Simulation summary

| formula | symmetry | system | functional | remark | result | observed |
|---|---|---|---|---|---|---|
| lithium orthovanadate | No. 31 | - | DFT-PBE | - | unit-cell edge length a 6.349 Å; b-axis lattice constant 5.473 Å; c lattice constant 5.003 Å; crystal density 2.594 g cm⁻³; average nearest-neighbor distance ⟨d_NN⟩ 1.821 Å; minimum first-shell distance around V 1.726 Å | a = 6.326, b = 5.446, c = 4.947 Å (diffraction, on the paper's own axes) |
| Sn2CGe | No. 25 | - | rev-vdW-DF2 | doubtful: it relaxed to a cell whose proportions differ from the given one's by over 8% | formation energy per atom 0.61 eV/atom | - |
| Ge4Se3Te | No. 6 | - | rev-vdW-DF2 | - | bulk elastic modulus 27 GPa | Ge4Se3Te (alloy, P63mc): bulk modulus = 20 GPa (synchrotron powder XRD in a diamond anvil cell) |
| In2BSb3 | P-3m1 | -2% biaxial strain in the (11-20) plane | DFT-r2SCAN | - | lattice strain Δd/d_0 of the (11-20) planes 1.370 % | - |
| InGaAlP3 | No. 8 | at p = 2 GPa | DFT-r2SCAN | - | computed energy gap 1.82 eV | - |
| PdTeSe | No. 12 | under uniaxial strain of -1.5% in the [010] direction | DFT-PBE | - | volume per atom 22.7 Å^3/atom | - |
| Sn2CSi5 | No. 35 | - | PET-OMat-S (machine-learned potential) | - | volume per atom 20.7 Å^3/atom | - |
| AuZnP3 | No. 12 | under uniaxial strain of +3% in the [100] direction | DFT-PBEsol | - | N(E) within ~0.2 eV of E_F 0.233 states/eV per atom; energy relative to the unstrained structure 3.982 meV per atom; uniaxial stress (+ tensile, − compressive) 2.501 GPa | - |
| wurtzite SiGe | No. 186 | - | DFT-PBEsol | - | volume per atom 21.2 Å^3/atom | - |
| aluminum antimonide | No. 166 | at p = 8 GPa | DFT-r2SCAN | - | N(E) within ~0.2 eV of E_F 0.459 states/eV per atom; Fermi velocity averaged over the Fermi surface 15.55 10⁵ m/s | - |
| GaAl3N4 | Pm | +2.25% biaxial strain in the (001) plane | HSE06@PBE | - | computed energy gap 4.52 eV | Al0.75Ga0.25N (alloy, wurtzite, P63mc): band gap = 5.25 eV (film, 300 K, deep-UV photoluminescence) |
| Sr2Bi2O5 | P21/c | - | DFT-PBEsol | - | formation energy per atom -2.03 eV/atom | - |
| La2FeSnS6 | Fm-3m | - | LAK | - | magnetic moment per atom 0.40 μB per atom | - |
| In2Ga3P3As2 | No. 8 | - | DFT-PBE | - | minimum first-shell distance around As 2.491 Å; longest As bond length in the first coordination shell 2.665 Å | - |
| Bi2Sb4Te9 | - | sheet | DFT-PBE | - | electron affinity 4.26 eV | - |
| L12 Cu3Ag | - | +1% (001) biaxial strain | PET-OMat-S (machine-learned potential) | - | lowest ω_opt(Γ) (< 0 if imaginary) 114.3 cm^-1 | - |